Experimentally, InYBa2Te5 (Cmc21) has a volume of 35.49 Å³/atom (153 K, diffraction). We ran r2SCAN+rVV10 on InYBa2Te5 in Cmc21 and found that its cell volume per atom is 36.2 Å3/atom.

We ran DFT (PBE) on chalcopyrite magnesium silicon phosphide and found that its ΔEf is -0.45 eV atom⁻¹.

When HoFeO3 in Pnma is calculated with revPBE+D3, the high-frequency dielectric constant is 11.3.

In the lab, Be3Al2Si6O18 (P6/mcc) shows a shear modulus of 78.76 GPa (beryl, single crystal, 298 K, sample of density 2.724 g/cm3, Hill average from single-crystal elastic constants, ultrasonic pulse), a Poisson's ratio of 0.306 (beryl, single crystal, 298 K, sample of density 2.724 g/cm3, Hill average from single-crystal elastic constants, ultrasonic pulse), a C11 of 280 GPa (beryl, single crystal, adiabatic), a C12 of 128.9 GPa (hexagonal, single crystal, 298 K) and a C13 of 118.5 GPa (hexagonal, single crystal, 298 K). When beryl (Be3Al2Si6O18) is calculated with MS2, the isotropic shear modulus is 77.5 GPa, the polycrystalline elastic modulus E is 204 GPa, the orientation-averaged Poisson's ratio is 0.316, the C11 is 309 GPa, the C12 is 132 GPa and the C13 is 124 GPa.

When TiBr2 (P-3m1) is measured, the formation enthalpy is -96.9 kcal/mol (298 K). When TiBr2 in P-3m1 is calculated with BLYP (remark: it relaxed far from the starting structure), the ΔEf is -1.14 eV atom⁻¹.

In the lab, Cu (Fm-3m) shows a shear modulus of 46 GPa (fcc), a Young's modulus of 120 GPa (hard drawn), a Poisson's ratio of 0.34 (polycrystal, 295 K), a C11 of 168 GPa (fcc, single crystal) and a C12 of 121.4 GPa (cubic, single crystal, 298 K). When Cu in Fm-3m is calculated with BLYP, the isotropic shear modulus is 36.8 GPa, the polycrystalline elastic modulus E is 99.9 GPa, the orientation-averaged Poisson's ratio is 0.356, the C11 is 144 GPa, the C12 is 102 GPa and the C13 is 102 GPa.

We ran vdW-DF-cx on cesium thiocyanate in Pnma and found that its C33 is 28.0 GPa, its C44 is 2.1 GPa and its C66 is 3.4 GPa.

Measurements on PdSe (P42/mbc) find a volume of 19.50 Å³/atom (153 K, diffraction). We ran HSEsol on palladium(II) selenide in P42/mbc and found that its cell volume per atom is 19.3 Å3/atom.

Experiment gives Fe2YbO4 (R-3m) an optical gap of 0.1 eV (approximate, linear extrapolation of absorption edge, epitaxial film on YSZ, optical absorption). We ran BLYP on Fe2YbO4 in R-3m and found that its calculated band gap is 0.00 eV.

We ran HSE06+D3 on KTP-type thallium titanyl phosphate (remark: D3 may have made this false) and found that its calculated smallest direct band-gap energy Eg,dir is 4.07 eV.

Measurements on MnSn2 (I4/mcm) find a = 6.66 Å (tI12). We ran rev-vdW-DF2 on manganese distannide in I4/mcm and found that its lattice parameter along the a axis is 6.616 angstrom and its unit cell dimension c is 5.391 angstrom.

In experiments on Ca2MgSi2O7 (P-421m), the volume is 12.93 Å³/atom (diffraction). When Ca2MgSi2O7 in P-421m is calculated with SCAN, the cell volume per atom is 12.6 Å3/atom.